Simulation summary

InAl2C (P63/mmc), at 2 GPa
functional: r²SCAN+rVV10
volume: 14.4 Å³ per atom

IrRuMoO₆ (P3̄m1), P3̄m1 ordering, 33% unlike pairs
functional: optPBE-vdW
remark: not the ground state
net moment: 0.21 μB per atom

ZrPbLa₂O₆ (R3)
functional: GGA-PBEsol
energy of formation: -3.01 eV per atom

Pd₂Ni₂Pt₄Zn (Imm2), keeping the MgPt₄Ni₂Pd₂ lattice
functional: r²SCAN+rVV10
calculated band gap: 0.00 eV

Ta₂SiGe (Pmmm)
functional: PET-OMAD-S (machine-learned potential)
energy of formation: -0.20 eV per atom

Co₄Cu₅Pt (P3m1)
functional: MACE-MPA-0 (machine-learned potential)
volume: 12.1 Å³ per atom

OsF₆ (P3̄1m)
functional: DFT-LDA
volume: 11.3 Å³ per atom
lab value: OsF6 (Pnma): volume = 14.16 Å³/atom (diffraction)

TaPbNO₂ (P4/mmm), keeping the BaTaNO₂ lattice
functional: r²SCAN
elastic constant C13: 108.1 GPa
elastic constant C33: 404.5 GPa
elastic constant C44: 101.6 GPa
Poisson's ratio (Hill average): 0.256
longitudinal speed of sound in a polycrystal: 5.612 km/s
transverse speed of sound in a polycrystal: 3.212 km/s